First-principles data

Ca2BiNiO6 in P21/m; HSE06; highest Ni on-site moment magnitude within atom-centered spheres 1.21 μB; highest O on-site moment magnitude within atom-centered spheres 0.24 μB
RbLiMg2Cl6 in C2/c; r2SCAN+SOC; spin-splitting energy ΔE (VB) 0.00 meV; coefficient α of the SOC-induced valence-band spin splitting 0.00 eV Å; magnitude of the conduction-band spin splitting 0.00 meV; CB spin-splitting coefficient α 0.00 eV Å
NiRh4Pt3 in I4/mmm; r²SCAN; nickel 3d density of states at the Fermi energy per eV per nickel atom 1.10; rhodium 4d density of states at the Fermi energy per eV per rhodium atom 1.42; platinum 5d density of states at the Fermi energy per eV per platinum atom 0.87
V4AlSn in Cmmm; r²SCAN; D(EF) with spin-orbit interaction 0.82 per eV per atom
BaCaPt2Ga4 in Amm2; r²SCAN; shear modulus 25.8 GPa; Young's modulus E 68.0 GPa; Poisson coefficient 0.32; calculated density 8.02 g/cc; inverse volume compressibility 58.7 GPa; universal anisotropy index (5G_V/GR + KV/KR − 6) 1.2
Y2AgAu6 in C2/m; r²SCAN; E_form -0.57 eV/atom
C26H16CuN4O4 in P-1; r2SCAN+rVV10; K0 19 GPa
YFeSi2 in P21/m; r²SCAN; yttrium 4d density of states at the Fermi energy per eV per yttrium atom 0.38; iron 3d density of states at the Fermi energy per eV per iron atom 0.70; silicon 3p density of states at the Fermi energy per eV per silicon atom 0.13
CrCmO3 in Pnma; r2SCAN+U; electron effective mass 1.20 m_0
Hf6CuSb2 in P-62m; r²SCAN; Hf 5d electron count per atom (filled states) 3.2; centre of gravity of the occupied Hf 5d states with respect to the Fermi energy -1.88 eV; Cu 3d electron count per atom (filled states) 9.5; centre of gravity of the occupied Cu 3d states with respect to the Fermi energy -3.95 eV; Sb 5s electron count per atom (filled states) 1.4; centre of gravity of the occupied Sb 5s states with respect to the Fermi energy -10.59 eV
Ti2CrIr2CuAl2 in P-4m2; r²SCAN; logarithmic volume derivative of the magnetic moment 2.12; inverse volume compressibility 184 GPa
La4Bi2SbN2 in C2/m; r2SCAN+rVV10; nitrogen 2p density of states at the Fermi energy per eV per nitrogen atom 0.018
Ti5PtZn4 in P4/mmm; r²SCAN; bare plasma frequency ωpl 2.33 eV; root-mean-square Fermi velocity 2.71 ×10⁵ m/s; ρ0 × λ 27.9 ×10⁻¹⁶ Ω m²; minimum plasma energy ħω_p 1.80 eV; maximum plasma frequency 2.56 eV; resistivity–mean free path product along the best axis 24.4 ×10⁻¹⁶ Ω m²
C12H7LaN2O7 in Cc; r2SCAN+SOC; spin-splitting energy ΔE (VB) 1 meV; magnitude of the conduction-band spin splitting 0.00 meV
Ba3Pt4In2 in C2/m; r²SCAN; real part of the dielectric function at 633 nm 1.5; imaginary relative permittivity (2nk) at 633 nm 13
Rb3Tl(SeO4)2 in P-3m1; r2SCAN+SOC; spin-splitting energy ΔE (VB) 0.00 meV; coefficient α of the SOC-induced valence-band spin splitting 0.00 eV Å; magnitude of the conduction-band spin splitting 0.00 meV; CB spin-splitting coefficient α 0.00 eV Å
Pt3Cu5 in Cmmm; r²SCAN; K0 202 GPa
UTe4Br5 in P-1; r2SCAN+rVV10; cell volume per atom 35.2 Å³ per atom [observed: volume = 35.16 Å³/atom (diffraction)]
Y2AgAl in Pmma; r²SCAN; K0 68 GPa
ThPt2Ge2 in P4/nmm; r²SCAN; imaginary dielectric function ε2 (interband only) at 3 eV 12; imaginary dielectric function ε2 (interband only) at 5 eV 9.9
Ti5Al2C3 MAX phase; r²SCAN; reflectance trough wavelength 510 nm; reflectance at the dip 45 %
Ag2TiTe3 in C2/m; r2SCAN+rVV10; electron effective mass 1.30 m_0
Zr3PdPt2In2Al in Amm2; r²SCAN; shear modulus 67.2 GPa; Young's modulus E 175 GPa; Poisson coefficient 0.30; calculated density 10 g/cc; inverse volume compressibility 146 GPa; universal anisotropy index (5G_V/GR + KV/KR − 6) 0.54
RbKBi2S4 in C2; r2SCAN+rVV10; VB1–VB2 splitting 0.21 eV
CsBa2Fe2F11 in I4/mmm; HSE06; theoretical Eg 5.15 eV
Rb2Np2PuSe6 in C2/m; r2SCAN+rVV10; cell volume per atom 33.8 Å³ per atom
roubaultite (Cu2U3O8(CO3)2(OH)2·4H2O); r2SCAN+U+rVV10; cell volume per atom 11.1 Å³ per atom [observed: volume = 11.38 Å³/atom (diffraction)]
V3Ru3Rh2 in Pmmm; r²SCAN; site-projected magnetic moment of Rh -0.03 μB
Zr5InPb3 in P63/mcm; r²SCAN; Pb 6s electron count per atom (filled states) 1.4; centre of gravity of the occupied Pb 6s states with respect to the Fermi energy -9.10 eV; Pb 6p electron count per atom (filled states) 2.9; centre of gravity of the occupied Pb 6p states with respect to the Fermi energy -2.52 eV
cubic FeF3 in Pm-3m; r2SCAN+U; electric field gradient Vzz at Fe 0.00 ×10²¹ V/m²; electric field gradient Vzz at F 12.9 ×10²¹ V/m²; EFG asymmetry parameter η at the F site 0.00
NbRh in Pmma; r²SCAN; distance between the nearest niobium and rhodium atoms 2.75 Å
Cu2VTe3 in C2/m; r²SCAN; E_form -0.31 eV/atom